Formula & Symmetry & System & Theory & Remark & Result & experiment \\
\hline
Ti$_2$Mn$_2$Ru & R$\bar{3}$m, no. 166 & - & r²SCAN & doubtful & N(E) within ~0.2 eV of E$_F$ 0.857 states/eV per atom; spin polarisation of the electronic states near the Fermi level -31.80 %; highest spin magnetic moment among all atomic sites 3.557 μ_B & - \\
CaMgPd6 & P4/mmm & - & PET-MAD-S 1.6 (machine-learned potential) & without LO-TO splitting & highest-frequency Γ mode without LO–TO splitting 255 1/cm & - \\
D022 NbPd$_3$ & I4/mmm, no. 139 & under biaxial strain of -0.5% in the (110) plane & PET-OMat-S (machine-learned potential) & - & mean atomic volume 16 A^3/atom & unstrained NbPd3 (I4/mmm): volume = 15.01 Å³/atom (diffraction) \\
Pt$_3$S$_2$Se$_4$ & P3m1, no. 156 & - & optB88-vdW & without LO-TO splitting & highest-frequency Γ mode without LO–TO splitting 305 1/cm & - \\